Calculated properties

DFT-PBEsol run on ordered PdTe0.5Se1.5 (No. 4) finished: closest atom–atom distance = 2.534 Å
HSE06@PBE run on AlGaYN3 (No. 8) finished: computed band gap E_g = 3.72 eV
DFT-r2SCAN run on Sn4GeC3 (P-43m), Ga substituting for Sn, 25% Ga finished: computed gap between the highest occupied and lowest unoccupied levels = 0.000 eV
PBE0@PBE run on ordered Sn0.5Si0.5O2(0 1 0) slab (No. 65), t_film = 6.4 Å finished: ionization energy = 9.26 eV
DFT-PBEsol run on MgAgAs-type PbAuY(1 1 0) slab, t_film = 11.9 Å finished: mean nearest-neighbour (NN) spacing = 2.883 Å, distance between the top and bottom atomic planes of the slab = 10.18 Å, closest atom–atom distance = 2.796 Å
DFT-PBE run on Nb2TaP3(11-20) slab (No. 187), t_film = 10.0 Å finished: electron work function = 4.05 eV
DFT-HSE06 run on MgCaAsBr (No. 25) finished: computed largest energy gap near the Fermi level = 1.752 eV, computed gap between the highest occupied and lowest unoccupied levels = 1.752 eV
GFN1-xTB (tight binding) run on Ge3Si12P (No. 1), two dopants in close proximity finished: binding energy E_b of the defect pair (negative for attraction) = -0.055 eV
r2SCAN+D3(BJ) run on K2Se3 (No. 36) finished: mean atomic volume = 29.8 Å^3/atom [measured: volume = 30.89 Å³/atom (diffraction)]
DFT-PBE run on In2AlN3 (P3m1), Hg substituting for Al, 1 in 4 (remark: doubtful: it includes the strain energy of another functional's geometry) finished: substitution energy E_sub = 5.21 eV
HSEsol run on ordered MoS0.5Se1.5 (No. 156) finished: computed largest energy gap near the Fermi level = 1.151 eV, computed gap between the highest occupied and lowest unoccupied levels = 1.151 eV
DFT-r2SCAN run on HfC (No. 186), N incorporated on the C sublattice (NC) (4-fold site), substituted fraction x = 1/16 finished: largest on-site spin moment = 0.057 μ_B
DFT-PBEsol run on YLuO3 (No. 10) finished: electron effective mass = 0.48 m0
DFT (LDA) run on GaScN2 (R3m), (11-20) surface, 9.9 Å film finished: ionization energy = 4.32 eV
PBE+D3(BJ) run on ordered Hf0.5Ti0.5Te5 (No. 38), two-dimensional crystal, thickness of 2 layers finished: cleavage energy E_cl = 0.40 J m⁻²
DFT-r2SCAN run on Ru3Re(0001) slab (No. 194), t_film = 8.7 Å finished: electronic density of states near the Fermi level (within about 0.2 eV) = 1.163 states/eV per atom